| Formula | Space group | Case | expt. | Method | Remark | Result |
|---|---|---|---|---|---|---|
| Co3Ni4 | #139 | - | - | PBEsol+DMFT | - | largest local d moment surviving at long times in the paramagnet 1.041 μ_B; maximum equal-time d-shell moment 1.662 μ_B; mass enhancement m*/m 2.318 |
| VMoNi8 | #83 | - | - | AM05 | - | DOS within ~0.2 eV of E_F 1.180 states/eV per atom |
| C2H4FNS | #2 | - | - | HSE06+D3 | doubtful: two programs disagree under rev-vdW-DF2 | length of lattice vector c 7.668 Å; minimum first-shell coordination distance d_min of H 1.012 Å |
| Li2AuTaSe2S2 | #42 | - | - | DFT-PBEsol | - | calculated smallest direct gap 1.100 eV |
| C14H14N4O4 | #2 | at 2 GPa | - | rVV10 | - | frequency of the lowest Γ-point optical mode (negative values denote imaginary frequencies) 87.00 cm-1 |
| BiSbS3 | Cc | - | - | DFT-PBEsol | - | mean first-shell distance at the S site 2.685 Å |
| Ni5GaP | #123 | (100) plane strained biaxially by +0.8% | - | PET-OMat-S (machine-learned potential) | - | mean atomic volume 11.7 Å³/atom |
| strontium yttrium ruthenate (Sr2YRuO6) | #123 | - | - | PBEsol+DMFT | - | largest local d moment surviving at long times in the paramagnet 2.335 μ_B; maximum equal-time d-shell moment 2.663 μ_B |
| Na2BePbP2 | #156 | (0001)-plane biaxial strain: -3%, cell clamped out of plane | - | PET-OMAD-S (machine-learned potential) | - | strain energy 16.91 meV per atom; half-trace of the in-plane stress tensor (compression negative) -4.490 GPa |
| BaSrInVO6 | F-43m | on the lattice of BaSrCoVO6 | - | DFT-PBEsol | - | average distance from each atom to its closest neighbor 2.005 Å; average distance from the In site to its 6 nearest neighbors 2.017 Å |
| γ′-trinickel aluminide | #221 | +1.6% [111] uniaxial strain | unstrained Ni3Al (cubic Cu3Au type (L1_2), Pm-3m): ordered moment 0.075 μB (for Ni, magnetisation) | DFT-PBEsol | - | DOS within ~0.2 eV of E_F 0.903 states/eV per atom; average v_F 2.363 10⁵ m/s; DOS spin polarization near E_F -38.46 %; largest atomic spin magnetic moment 0.255 μ_B; strain energy 2.995 meV per atom; stress along the uniaxial loading direction (positive for tension) 5.436 GPa |
| MgCoAu2B | #123 | - | - | BEEF-vdW | - | DOS within ~0.2 eV of E_F 0.549 states/eV per atom; DOS spin polarization near E_F -33.10 %; largest atomic spin magnetic moment 1.092 μ_B |
| beryllium diphosphide (BeP2) | #14 | at 2.5 GPa | - | DFT (LDA) | - | calculated smallest direct gap 0.952 eV |
| rhombohedral barium bismuthate | #148 | - | - | MACE-MPA-0 (machine-learned potential) | - | heat of formation -1.98 eV per atom |
| Ag12NiIn3 | P4/mmm | - | - | DFT-r2SCAN | - | density 9.978 g/cc; average distance from each atom to its closest neighbor 2.877 Å; cell parameter a 4.177 Å; length of lattice vector c 16.20 Å; average distance from the Ni site to its 12 nearest neighbors 2.829 Å |
| AlB2-type niobium diboride | #191 | (10-10) plane strained biaxially by +1.2% | - | DFT-HSE06 | - | DOS within ~0.2 eV of E_F 0.278 states/eV per atom; average v_F 10.25 10⁵ m/s; strain energy 5.588 meV per atom; half-trace of the in-plane stress tensor (compression negative) 8.299 GPa |
| MnIrCoAl | #129 | +0.8% [001] uniaxial strain | - | PBEsol+DMFT | - | largest local d moment surviving at long times in the paramagnet 3.484 μ_B; maximum equal-time d-shell moment 3.665 μ_B |
| Y2CoAuO6 | #148 | - | - | DFT-HSE06 | doubtful | largest atomic spin magnetic moment 0.798 μ_B |
| Lu3As2Se | #164 | - | - | DFT-HSE06 | - | DOS within ~0.2 eV of E_F 0.200 states/eV per atom |
| Hf4RuAlC2 | #187 | - | - | DFT-r2SCAN | doubtful | length of lattice vector c 14.01 Å |
| AgCuAl2S4 | #121 | at 5 GPa | - | DFT-HSE06 | - | calculated energy band gap 2.88 eV |
| Mg2RuH6 | #225 | at 12 GPa | - | DFT-r2SCAN | doubtful | hole effective mass (harmonic mean over directions) 8.175 m_e |
| HfRuSi | #62 | - | - | BEEF-vdW | - | mean atomic volume 15.9 Å³/atom |
| ZrTa2WC4 | #12 | - | - | DFT-r2SCAN | - | density 12.57 g/cc; average distance from each atom to its closest neighbor 2.210 Å; cell parameter a 10.53 Å; cell length b 3.168 Å; length of lattice vector c 5.508 Å; cell angle beta (conventional cell) 99.99 deg |